Calculated properties

We ran PBE+D3(BJ) on a tin dopant on an antimony site in BiSbSeTe₂ in R3m, rhombohedral (dopant: Sn, 25%) and found that its length of lattice vector a is 4.235 Å, its unit-cell edge length c is 29.45 Å, its ⟨dNN⟩ (dopant site, 6-fold coordination) is 3.093 Å and its relative change in volume per atom is -0.388 %.
When Ru₂PtNi in P3m1, trigonal is calculated with DFT-PBEsol, the length of lattice vector a is 2.690 Å, the unit-cell edge length c is 8.404 Å, the density is 14.37 g/cm³, the average distance from each atom to its closest neighbor is 2.556 Å and the shortest nearest-neighbor distance is 2.517 Å.
We ran DFT-r2SCAN on a sulfur dopant on an arsenic site (site 4 of 4) in Ga₃Al₂PAs₄ in R3m, rhombohedral (dopant: S, 6.25%) and found that its length of lattice vector a is 3.983 Å, its unit-cell edge length c is 48.57 Å, its ⟨dNN⟩ (dopant site, 4-fold coordination) is 2.463 Å and its relative change in volume per atom is -0.189 %.
When P substituting for Te (next to 3 Sc and 3 Sn) in ScSnSbTe4 in R3m (1 in 16) is calculated with rev-vdW-DF2, the length of lattice vector a is 4.235 Å, the unit-cell edge length c is 41.22 Å, the ⟨dNN⟩ (dopant site, 6-fold coordination) is 2.890 Å and the relative change in volume per atom is -3.051 %.
We ran DFT-PBEsol on a gold dopant on a lithium site (next to 1 Cd, 10 Li and 3 Zn) in ordered Li₃Cd₀.₅Zn₀.₅ in R-3m, rhombohedral (1 of 24 replaced) and found that its length of lattice vector a is 4.523 Å, its unit-cell edge length c is 22.29 Å, its ⟨dNN⟩ (dopant site, 14-fold coordination) is 2.891 Å and its relative change in volume per atom is -1.917 %.
When a germanium dopant on a nitrogen site (next to 4 Al and 2 Sc) in ordered Sc₀.₅Al₀.₅N in C2/m, monoclinic (1 of 16 replaced) is calculated with DFT-PBEsol, the length of lattice vector a is 10.29 Å, the unit-cell parameter b is 3.069 Å, the unit-cell edge length c is 5.402 Å, the ⟨dNN⟩ (dopant site, 6-fold coordination) is 2.399 Å and the relative change in volume per atom is 6.848 %.
We ran DFT-r2SCAN on a carbon dopant on a nitrogen site (site 1 of 6) in ordered Hf₀.₅Zr₀.₅N in Pm, monoclinic (1 of 12 replaced) and found that its length of lattice vector a is 5.595 Å, its unit-cell parameter b is 3.227 Å, its unit-cell edge length c is 7.912 Å, its ⟨dNN⟩ (dopant site, 6-fold coordination) is 2.268 Å and its relative change in volume per atom is 0.642 %.
When a (110)-oriented slab of IrCoAl₂ (with a thickness of about 8 Å) is calculated with DFT-PBEsol, the length of lattice vector a is 4.130 Å, the unit-cell parameter b is 5.840 Å, the average distance from each atom to its closest neighbor is 2.485 Å and the thickness d from the bottommost to the topmost atom is 6.422 Å.
When Ti2AgZn in P4/mmm is calculated with DFT-PBEsol, the length of lattice vector a is 2.795 Å, the unit-cell edge length c is 7.983 Å, the density is 7.163 g/cm³, the average distance from each atom to its closest neighbor is 2.749 Å and the shortest nearest-neighbor distance is 2.734 Å.
When GeSi9 in R3m is calculated with DFT-PBE, the length of lattice vector a is 3.884 Å and the unit-cell edge length c is 47.57 Å.
When a chromium dopant on a manganese site in MnNi₂Al in Fm-3m, cubic (dopant: Cr, 25%) is calculated with DFT-PBEsol (remark: doubtful: the k-mesh, or the interpolation on it, may be too coarse), the length of lattice vector a is 5.710 Å, the ⟨dNN⟩ (dopant site, 8-fold coordination) is 2.473 Å and the relative change in volume per atom is -0.076 %.
We ran DFT-PBEsol on BAlN2 in Pmn21 and found that its length of lattice vector a is 2.822 Å, its unit-cell parameter b is 5.044 Å, its unit-cell edge length c is 4.502 Å, its density is 3.411 g/cm³, its average distance from each atom to its closest neighbor is 1.636 Å and its shortest nearest-neighbor distance is 1.545 Å.
We ran DFT-r2SCAN on a copper dopant on a silicon site (next to 1 Ni, 5 Pt and 2 Si) in Pt₃NiSi₄ in P2₁/m, monoclinic (dopant: Cu, 12.5%) and found that its length of lattice vector a is 5.443 Å, its unit-cell parameter b is 3.459 Å, its unit-cell edge length c is 12.04 Å, its ⟨dNN⟩ (dopant site, 8-fold coordination) is 2.563 Å and its relative change in volume per atom is -0.852 %.
When Al₂NP in P3m1, trigonal is calculated with DFT-PBE, the length of lattice vector a is 3.489 Å and the unit-cell edge length c is 5.795 Å.
When an oxygen dopant on a phosphorus site in B₂PN in P-4m2, tetragonal (1 of 8 replaced) is calculated with DFT-r2SCAN, the length of lattice vector a is 2.834 Å, the unit-cell edge length c is 4.249 Å, the ⟨dNN⟩ (dopant site, 4-fold coordination) is 1.926 Å and the relative change in volume per atom is -2.022 %.
We ran DFT-r2SCAN on a silicon dopant on a gallium site (site 1 of 2) in Ga₂InP₃ in P3m1, trigonal (1 of 8 replaced) and found that its length of lattice vector a is 3.974 Å, its unit-cell edge length c is 9.646 Å, its ⟨dNN⟩ (dopant site, 4-fold coordination) is 2.312 Å and its relative change in volume per atom is 0.021 %.
When HfZrO4 in P21 is calculated with DFT-PBE, the length of lattice vector a is 5.165 Å, the unit-cell parameter b is 5.218 Å and the unit-cell edge length c is 5.351 Å.
When Re substituting for Mo in 2H-MoSe2 in P63/mmc (1 in 8) is calculated with r2SCAN+D3(BJ), the length of lattice vector a is 3.303 Å, the unit-cell edge length c is 12.94 Å, the ⟨dNN⟩ (dopant site, 6-fold coordination) is 2.509 Å and the relative change in volume per atom is -0.430 %.
We ran DFT-PBEsol on MgCd₃Se₂S₂ in Pm, monoclinic and found that its length of lattice vector a is 6.814 Å, its unit-cell parameter b is 4.183 Å, its unit-cell edge length c is 7.228 Å, its density is 4.704 g/cm³, its average distance from each atom to its closest neighbor is 2.527 Å and its average distance from S to its 4 nearest neighbors is 2.516 Å.
When a hafnium dopant on a niobium site in TiNbCuAl₅ in P4/mmm, tetragonal (1 of 4 replaced) is calculated with DFT-r2SCAN, the length of lattice vector a is 3.823 Å, the unit-cell edge length c is 8.558 Å, the ⟨dNN⟩ (dopant site, 12-fold coordination) is 2.889 Å and the relative change in volume per atom is 1.311 %.
When VS₂ in P-3m1, trigonal is calculated with PBE+D3(BJ), the length of lattice vector a is 3.140 Å, the unit-cell edge length c is 5.607 Å, the density is 3.990 g/cm³, the average distance from each atom to its closest neighbor is 2.332 Å and the average interlayer spacing is 5.607 Å. As measured, it has a = 3.231, c = 5.709 Å (powder, 5 K, synchrotron X-ray diffraction).
When tetragonal perovskite SrTaNO₂ is calculated with DFT-PBEsol, the length of lattice vector a is 5.595 Å, the unit-cell edge length c is 8.201 Å, the density is 8.139 g/cm³, the average distance from each atom to its closest neighbor is 2.138 Å and the average distance from Sr to its 8 nearest neighbors is 2.691 Å. Experimentally, it has a = 5.702, c = 8.054 Å (tetragonal perovskite).
We ran DFT-PBEsol on O substituting for N (site 2 of 2) in beta-Ge3N4 in P63/m (1 in 16) and found that its length of lattice vector a is 8.092 Å, its unit-cell edge length c is 3.109 Å, its ⟨dNN⟩ (dopant site, 3-fold coordination) is 1.918 Å and its relative change in volume per atom is 1.751 %.
We ran DFT-PBEsol on Zn3SSe2 in P3m1 and found that its length of lattice vector a is 3.916 Å and its unit-cell edge length c is 9.603 Å.